First-principles data

Compound  Symmetry  Case  Theory  Remark  Result  experiment
Sn₃Cd₂MgO₆  P1  phosphorus on the oxygen site (next to 2 Cd and 2 Sn), 1 out of 12  HSE06+D3(BJ)  -  calculated largest spacing between adjacent energy levels near the Fermi level 0.898 eV; calculated energy of the lowest unoccupied state relative to the highest occupied state 0.898 eV; net spin magnetic moment per cell 1 Bohr magnetons; largest on-site spin moment 0.236 Bohr magnetons  -
TaNbC2  R3m  O substituting for C (site 2 of 8), 4.17% O  DFT-HSE06  -  density of states within about 0.4 eV of the Fermi energy 0.268 states/eV per atom  -
TaLu₃O₇  C222₁  titanium on the lutetium site (7-fold site), 1 out of 12  DFT-r2SCAN  -  substitution energy 2.46 eV  -
Pd₃CoFe₂  P4/mmm  -  EAM (force field)  without LO-TO splitting  ω_max(Γ) 250 cm⁻¹  -
(100) Au₂ThSi₂ surface  I4/mmm  8.6 Å thick film  DFT-PBEsol  -  electron work function 4.42 eV  -
(001) Zn₄Au₂Zr₃ surface  C2/m  14.0 Å thick film  optB88-vdW  -  electron work function 3.93 eV  -
PbFCl-type EuOCl  P4/nmm  neutral Eu vacancy, 24-atom cell  DFT-r2SCAN  -  density of states within about 0.4 eV of the Fermi energy 0.888 states/eV per atom; degree of spin polarisation around EF 97.65 %; net spin magnetic moment per cell 39 Bohr magnetons; largest on-site spin moment 5.911 Bohr magnetons  -
TlNO2  P3121  (10-10) surface, 11.1 Å film  DFT-HSE06  -  electron affinity 2.80 eV  -
MoNbTi₂C₄  R3̄m  -  DFT-HSE06  doubtful: it includes the strain energy of another functional's geometry  enthalpy of formation -0.70 eV/atom  -
AlSc₄YN₆  P2/m  neutral scandium vacancy (site 2 of 2), 24-site supercell, all Δμ = 0 relative to the elemental phases  DFT-PBEsol  -  ΔEf 9.03 eV  -
Si₅C₇  Pm  aluminum on the silicon site (site 5 of 5), 1 out of 20  PET-OMat-S (machine-learned potential)  -  substitution energy 1.02 eV  -
CuMgAs  P6₃mc  -  PET-OMat-S (machine-learned potential)  without LO-TO splitting  ω_max(Γ) 272 cm⁻¹  -
PdSe₂ (palladium diselenide)  Pbca  lutetium on the palladium site, 1 out of 8  DFT-PBEsol  doubtful  substitution energy -1.94 eV  -
Y6BiSe5  C2/m  (010) surface, 18.4 Å film  HISS  -  electron work function 2.72 eV  -
ZnPbTe₂  -  two-dimensional structure  DFT-HSE06  -  valence band maximum below the vacuum level 5.81 eV  -
Mo₂WC₃  P6̄2m  neutral boron interstitial, 36-site supercell, all Δμ = 0 relative to the elemental phases  DFT-PBEsol  -  ΔEf 0.52 eV  -
ZnMgSr₄Sb₂As₂  Cm  -  rMGGAC  -  calculated VBM–CBM gap 1.26 eV  -
GaAl₂B₃N₆  P31m  -  PET-MAD-S 1.6 (machine-learned potential)  -  vL (polycrystal) 10.67 km/s; vt (polycrystal) 5.950 km/s; Debye temperature ΘD from the average sound velocity 973.2 K  -
(100) Al₃Ru₄Mo surface  I4/mmm  8.5 Å thick film  DFT-PBEsol  -  electron work function 4.94 eV  -
Pb₂Cs₄Cl₄IBr₃  Amm2  -  DFT-PBEsol  -  electron band mass 0.31 m_e  -
Pd₂SrGeP  I4mm  platinum on the palladium site, 1 out of 10  DFT-r2SCAN  -  substitution energy -0.05 eV  -
Au₂Ho  I4/mmm  -  WC  doubtful  density of states within about 0.2 eV of the Fermi energy 6.077 states/eV per atom; mean Fermi speed 0.480 10⁵ m/s; degree of spin polarisation around EF -94.65 %  -
InLiF₃  -  (001) surface slab, ~13 Å thick, indexed on the ordered crystal's axes, outermost In replaced by Tl  TASK  -  density of states within about 0.2 eV of the Fermi energy 0.232 states/eV per atom  -
La₃GeN  -  (100) surface slab, ~10 Å thick, indexed on the ordered crystal's axes, outermost La replaced by Gd  DFT-PBEsol  -  magnetic moment per atom 0.99 μB per atom  -
InGeGaTe₃  P3m1  -  DFT-PBEsol  -  enthalpy of formation -0.18 eV/atom  -
Y2Ni6B  -  (111) film, about 9 Å thick (on the ordered crystal's own axes), with Er for the outermost Y  DFT-HSE06  -  calculated VBM–CBM gap 0.00 eV  -
Fe₇Nb₆  R3̄m  hafnium on the niobium site (8-fold site), Hf doping level: 4.17%  DFT-PBEsol  -  density of states within about 0.4 eV of the Fermi energy 1.192 states/eV per atom; degree of spin polarisation around EF -6.63 %; net spin magnetic moment per cell 28.34 Bohr magnetons; largest on-site spin moment 1.312 Bohr magnetons  -
(001) ZnNi₂Y surface  Pmma  13.0 Å thick film  DFT-PBEsol  -  density of states within about 0.2 eV of the Fermi energy 0.632 states/eV per atom  -
Sc₅SiTe₅  C2/m  -  MACE-MPA-0 (machine-learned potential)  -  VRH shear modulus G 35.50 GPa; isotropic Young's modulus in the Voigt–Reuss–Hill (VRH) scheme 86.06 GPa; Poisson's ratio (Hill) 0.212; vL (polycrystal) 4.400 km/s; vt (polycrystal) 2.660 km/s; Debye temperature ΘD from the average sound velocity 292.5 K  -
Mg₅La₂Si₃  P4mm  -  SCAN+rVV10  -  density of states within about 0.4 eV of the Fermi energy 0.383 states/eV per atom  -
Sc2C3N6  C2/m  neutral C vacancy (site 1 of 2), 33-atom cell  DFT-r2SCAN  -  average outward displacement of the defect's nearest neighbors -0.635 Å; largest atomic shift in the host crystal 0.637 Å  -
L12 Co₃V  -  -  DFT-PBEsol  -  lattice constant a 3.466 Å  a = 3.564 Å (polycrystal, X-ray diffraction)